Calculated properties

* Be2PI (space group P3m1), on the lattice of Be2AsI: LDA (remark: doubtful) isotropic shear modulus μ (Hill approximation) 25.21 GPa, Hill Young's modulus E<sub>H</sub> 61.26 GPa, elastic constant C<sub>11</sub> 126.6 GPa, elastic constant C<sub>12</sub> 31.23 GPa, elastic constant C<sub>13</sub> 3.38 GPa, elastic constant C<sub>33</sub> 44.63 GPa
* RbI (space group P63/mmc), at 1 GPa: PBE+D3 isotropic shear modulus μ (Hill approximation) 3.65 GPa, Hill Young's modulus E<sub>H</sub> 10.02 GPa, elastic constant C<sub>11</sub> 14.65 GPa, elastic constant C<sub>12</sub> 12.54 GPa, elastic constant C<sub>13</sub> 10.31 GPa [observed: RbI (Fm-3m) at ambient pressure: shear modulus = 5.03 GPa, Young's modulus = 13 GPa (polycrystal, 298 K)]
* ZrTi2PdSi4 (space group Pm): PET-OMat-S (machine-learned potential) isotropic shear modulus μ (Hill approximation) 58.14 GPa, Hill Young's modulus E<sub>H</sub> 150.6 GPa
* tetragonal Co<sub>2</sub>LaKO<sub>6</sub> (space group #123): MACE-MPA-0 (machine-learned potential) isotropic shear modulus μ (Hill approximation) 50.40 GPa, Hill Young's modulus E<sub>H</sub> 134.3 GPa, elastic constant C<sub>11</sub> 205.6 GPa, elastic constant C<sub>12</sub> 75.09 GPa, elastic constant C<sub>13</sub> 113.5 GPa, elastic constant C<sub>33</sub> 188.5 GPa
* hexagonal In<sub>2</sub>TeSe (space group #186): LDA isotropic shear modulus μ (Hill approximation) 13.42 GPa, Hill Young's modulus E<sub>H</sub> 34.52 GPa, elastic constant C<sub>11</sub> 61.62 GPa, elastic constant C<sub>12</sub> 19.51 GPa, elastic constant C<sub>13</sub> 13.45 GPa, elastic constant C<sub>33</sub> 35.80 GPa
* monoclinic ZnMgO<sub>2</sub> (space group #8): PET-MAD-S 1.6 (machine-learned potential) isotropic shear modulus μ (Hill approximation) 45.13 GPa, Hill Young's modulus E<sub>H</sub> 121.5 GPa
* Fe2CoPdNi4 (space group Pmmm): SevenNet-0 (machine-learned potential) isotropic shear modulus μ (Hill approximation) 47.53 GPa, Hill Young's modulus E<sub>H</sub> 129.8 GPa, Poisson's ratio (Hill) 0.366, speed of sound (longitudinal, polycrystalline) 4.979 km/s, transverse sound velocity v<sub>t</sub> of the polycrystalline aggregate 2.288 km/s, elastic Debye temperature θ<sub>D</sub> 338.1 K
* tetragonal MoHfC<sub>2</sub> (space group #123): PET-MAD-S 1.6 (machine-learned potential) isotropic shear modulus μ (Hill approximation) 133.1 GPa, Hill Young's modulus E<sub>H</sub> 342.2 GPa, elastic constant C<sub>11</sub> 423.4 GPa, elastic constant C<sub>12</sub> 260.7 GPa, elastic constant C<sub>13</sub> 117.4 GPa, elastic constant C<sub>33</sub> 561.4 GPa
* trigonal B<sub>2</sub>NP (space group #156): PBEsol isotropic shear modulus μ (Hill approximation) 190.4 GPa, Hill Young's modulus E<sub>H</sub> 444.1 GPa, elastic constant C<sub>11</sub> 458.0 GPa, elastic constant C<sub>12</sub> 90.82 GPa, elastic constant C<sub>13</sub> 63.00 GPa, elastic constant C<sub>33</sub> 664.9 GPa
* SnSi7C8 (space group Pm): SevenNet-0 (machine-learned potential) isotropic shear modulus μ (Hill approximation) 112.3 GPa, Hill Young's modulus E<sub>H</sub> 283.9 GPa, Poisson's ratio (Hill) 0.264, theoretical Vickers hardness (H<sub>v</sub>, empirical model) 16.96 GPa, speed of sound (longitudinal, polycrystalline) 9.596 km/s, transverse sound velocity v<sub>t</sub> of the polycrystalline aggregate 5.435 km/s
* orthorhombic HgCd<sub>2</sub>F<sub>6</sub> (space group #71): SevenNet-l3i5 (machine-learned potential) isotropic shear modulus μ (Hill approximation) 22.45 GPa, Hill Young's modulus E<sub>H</sub> 62.30 GPa
* Sr2HfNbO6 (space group P4/mmm): SevenNet-l3i5 (machine-learned potential) isotropic shear modulus μ (Hill approximation) 69.37 GPa, Hill Young's modulus E<sub>H</sub> 181.6 GPa, elastic constant C<sub>11</sub> 242.6 GPa, elastic constant C<sub>12</sub> 143.7 GPa, elastic constant C<sub>13</sub> 83.76 GPa, elastic constant C<sub>33</sub> 319.7 GPa
* CoPdSi2 (space group P4/mmm): PET-OMat-S (machine-learned potential) isotropic shear modulus μ (Hill approximation) 23.84 GPa, Hill Young's modulus E<sub>H</sub> 68.25 GPa, elastic constant C<sub>11</sub> 206.0 GPa, elastic constant C<sub>12</sub> 151.4 GPa, elastic constant C<sub>13</sub> 142.2 GPa, elastic constant C<sub>33</sub> 207.7 GPa
* tetragonal HfGeZr<sub>2</sub>Se<sub>8</sub> (space group #111): SevenNet-l3i5 (machine-learned potential) isotropic shear modulus μ (Hill approximation) 12.90 GPa, Hill Young's modulus E<sub>H</sub> 36.74 GPa, elastic constant C<sub>11</sub> 104.2 GPa, elastic constant C<sub>12</sub> 70.05 GPa, elastic constant C<sub>13</sub> 66.07 GPa, elastic constant C<sub>33</sub> 111.3 GPa
* Ag3NbS4 (space group P-43m): r2SCAN isotropic shear modulus μ (Hill approximation) 11.60 GPa, Hill Young's modulus E<sub>H</sub> 30.21 GPa, elastic constant C<sub>11</sub> 55.76 GPa, elastic constant C<sub>12</sub> 10.25 GPa, elastic constant C<sub>44</sub> 7.13 GPa
* rhombohedral Bi<sub>2</sub>AlGa (space group #160), cell parameters taken from GaAlSb<sub>2</sub>: PBEsol isotropic shear modulus μ (Hill approximation) 22.31 GPa, Hill Young's modulus E<sub>H</sub> 60.11 GPa, elastic constant C<sub>11</sub> 100.6 GPa, elastic constant C<sub>12</sub> 51.24 GPa, elastic constant C<sub>13</sub> 44.97 GPa, elastic constant C<sub>33</sub> 106.2 GPa
* tetragonal calcium magnesium silicide (space group #129), cell parameters taken from BaMgSi: PBEsol isotropic shear modulus μ (Hill approximation) 21.52 GPa, Hill Young's modulus E<sub>H</sub> 48.48 GPa, elastic constant C<sub>11</sub> 62.67 GPa, elastic constant C<sub>12</sub> -1.67 GPa, elastic constant C<sub>13</sub> 10.48 GPa, elastic constant C<sub>33</sub> 33.91 GPa
* rhombohedral TiHfGe<sub>2</sub> (space group #166): PET-OMAD-S (machine-learned potential) isotropic shear modulus μ (Hill approximation) 52.46 GPa, Hill Young's modulus E<sub>H</sub> 136.6 GPa, elastic constant C<sub>11</sub> 183.0 GPa, elastic constant C<sub>12</sub> 65.64 GPa, elastic constant C<sub>13</sub> 96.78 GPa, elastic constant C<sub>33</sub> 151.7 GPa
* Ga4P3Sb (space group Amm2): SevenNet-l3i5 (machine-learned potential) isotropic shear modulus μ (Hill approximation) 33.54 GPa, Hill Young's modulus E<sub>H</sub> 85.04 GPa, Poisson's ratio (Hill) 0.268, theoretical Vickers hardness (H<sub>v</sub>, empirical model) 5.064 GPa, speed of sound (longitudinal, polycrystalline) 4.848 km/s, transverse sound velocity v<sub>t</sub> of the polycrystalline aggregate 2.730 km/s
* orthorhombic SnPb<sub>2</sub>GeS<sub>6</sub> (space group #38): MACE-MPA-0 (machine-learned potential) (remark: doubtful: it relaxed to a cell whose proportions differ from the given one's by over 8%) isotropic shear modulus μ (Hill approximation) 7.54 GPa, Hill Young's modulus E<sub>H</sub> 19.15 GPa, Poisson's ratio (Hill) 0.270, speed of sound (longitudinal, polycrystalline) 2.386 km/s, transverse sound velocity v<sub>t</sub> of the polycrystalline aggregate 1.340 km/s, elastic Debye temperature θ<sub>D</sub> 140.5 K
* Bi2O2Se (space group I4/mmm): PBE+D3(BJ) isotropic shear modulus μ (Hill approximation) 35.10 GPa, Hill Young's modulus E<sub>H</sub> 92.30 GPa, elastic constant C<sub>11</sub> 158.6 GPa, elastic constant C<sub>12</sub> 73.18 GPa, elastic constant C<sub>13</sub> 43.47 GPa [observed: Young's modulus = 59.9 GPa]
* monoclinic Cu<sub>5</sub>Ir (space group #12): SevenNet-0 (machine-learned potential) isotropic shear modulus μ (Hill approximation) 48.10 GPa, Hill Young's modulus E<sub>H</sub> 131.5 GPa
* CsCl-type LaMg: MACE-MPA-0 (machine-learned potential) isotropic shear modulus μ (Hill approximation) 22.78 GPa, Hill Young's modulus E<sub>H</sub> 57.06 GPa, elastic constant C<sub>11</sub> 54.11 GPa, elastic constant C<sub>12</sub> 30.50 GPa, elastic constant C<sub>44</sub> 35.31 GPa, Poisson's ratio (Hill) 0.252
* trigonal SnAl<sub>2</sub>ZnO<sub>6</sub> (space group #164): MACE-MPA-0+D3(BJ) (machine-learned potential) isotropic shear modulus μ (Hill approximation) 62.42 GPa, Hill Young's modulus E<sub>H</sub> 161.3 GPa, elastic constant C<sub>11</sub> 282.9 GPa, elastic constant C<sub>12</sub> 125.8 GPa, elastic constant C<sub>13</sub> 77.26 GPa, elastic constant C<sub>33</sub> 137.8 GPa
* rock salt indium(III) nitride (space group #225): PW91 isotropic shear modulus μ (Hill approximation) 93.36 GPa, Hill Young's modulus E<sub>H</sub> 234.6 GPa, elastic constant C<sub>11</sub> 251.0 GPa, elastic constant C<sub>12</sub> 115.6 GPa, elastic constant C<sub>44</sub> 115.8 GPa, Poisson's ratio (Hill) 0.257
* trigonal TlKI<sub>2</sub> (space group #164): MACE-MPA-0 (machine-learned potential) isotropic shear modulus μ (Hill approximation) 5.93 GPa, Hill Young's modulus E<sub>H</sub> 15.12 GPa, elastic constant C<sub>11</sub> 17.18 GPa, elastic constant C<sub>12</sub> 8.04 GPa, elastic constant C<sub>13</sub> 7.75 GPa, elastic constant C<sub>33</sub> 19.94 GPa
* orthorhombic Zn<sub>6</sub>CdO<sub>7</sub> (space group #44): MACE-MPA-0 (machine-learned potential) isotropic shear modulus μ (Hill approximation) 36.56 GPa, Hill Young's modulus E<sub>H</sub> 99.59 GPa, Poisson's ratio (Hill) 0.362, speed of sound (longitudinal, polycrystalline) 5.475 km/s, transverse sound velocity v<sub>t</sub> of the polycrystalline aggregate 2.547 km/s, elastic Debye temperature θ<sub>D</sub> 363.4 K
* trigonal AlGaCu<sub>2</sub>O<sub>4</sub> (space group #164): PBEsol isotropic shear modulus μ (Hill approximation) 70.60 GPa, Hill Young's modulus E<sub>H</sub> 186.6 GPa, elastic constant C<sub>11</sub> 267.9 GPa, elastic constant C<sub>12</sub> 82.59 GPa, elastic constant C<sub>13</sub> 102.6 GPa
* triclinic Au<sub>2</sub>AgLiI<sub>8</sub> (space group #2): SevenNet-0+D3(BJ) (machine-learned potential) isotropic shear modulus μ (Hill approximation) 4.75 GPa, Hill Young's modulus E<sub>H</sub> 13.22 GPa
* tetragonal In<sub>3</sub>NAs<sub>2</sub> (space group #119): PET-OMat-S (machine-learned potential) isotropic shear modulus μ (Hill approximation) 28.45 GPa, Hill Young's modulus E<sub>H</sub> 74.05 GPa, elastic constant C<sub>11</sub> 112.7 GPa, elastic constant C<sub>12</sub> 29.02 GPa, elastic constant C<sub>13</sub> 49.03 GPa, elastic constant C<sub>33</sub> 81.19 GPa
* KBiF4 (space group Cmmm, no. 65): SevenNet-l3i5 (machine-learned potential) isotropic shear modulus μ (Hill approximation) 10.72 GPa, Hill Young's modulus E<sub>H</sub> 28.38 GPa
* monoclinic SnCdCu<sub>2</sub>O<sub>4</sub> (space group #12): MACE-MPA-0+D3(BJ) (machine-learned potential) isotropic shear modulus μ (Hill approximation) 29.49 GPa, Hill Young's modulus E<sub>H</sub> 80.56 GPa